According to DFT (PBE), an atomically thin sheet of ordered WS1.5Te0.5 has a theoretical smallest valence-to-conduction band gap at the same k-point of 1.577 eV.
At the DFT (PBE) level, orthorhombic tridymite (SiO2) (space group C2221) (+1.5% uniaxial strain along [100], other dimensions held) shows an energy relative to the unstrained structure of 0.527 meV per atom and a uniaxial stress (tension positive) of 0.923 GPa.
At the r²SCAN+rVV10 level, Ba2NbO6Ru (space group P4/mmm) shows a net magnetic moment μ of 0.12 μB per atom.
According to DFT (PBEsol), Ni3Ir (space group Pmm2) (remark: doubtful) has a net magnetic moment μ of 0.51 μB per atom.
At the DFT (PBEsol) level, ordered CdS0.8Te0.2 (space group I-4m2) shows a m_e* of 0.08 m_0.
At the PET-MAD-S 1.6 (machine-learned potential) level, CNTi4 (space group I-4m2) (+1% equibiaxial strain in (001), other strain components zero) shows an energy relative to the unstrained structure of 3.627 meV per atom and an average in-plane stress (tensile positive) of 4.383 GPa.
At the DFT (r2SCAN) level, MoRu3 (space group P63/mmc) (under biaxial strain of -1.5% in the (0001) plane) shows a volume of 13.7 Å^3/atom.
According to DFT (PBE), O6PbSc2Sn (space group R-3) has a m_e* of 0.96 m_0.
Experimentally, unstrained RuSb2 (Pnnm) has a volume of 21.05 Å³/atom (diffraction). According to DFT (r2SCAN), marcasite-type ruthenium diantimonide (under biaxial strain of +1% in the (001) plane) has a volume of 21.8 Å^3/atom.
At the rev-vdW-DF2 level, ReSSe (space group R3m) shows a density of states N(E) averaged over approximately E_F ± 0.2 eV of 0.760 states/eV per atom and a mean carrier speed at the Fermi energy of 3.200 10⁵ m/s.
According to DFT (PBE), Al2NiRu (space group P21) has a density of 6.628 g/cm³, an average nearest-neighbor distance of 2.464 Å, a lattice parameter a of 4.745 Å, a unit cell dimension b of 4.739 Å, a cell length c of 4.763 Å and a lattice parameter β (conventional cell) of 90.03 °.
In experiments on K3Sb (hexagonal, Na3As type, P63/mmc), the band gap is 1.1 eV (n-type). At the GW (G0W0 from PBE) level, hexagonal tripotassium antimonide (under biaxial strain of +2% in the (0001) plane) shows a theoretical E_g of 0.72 eV.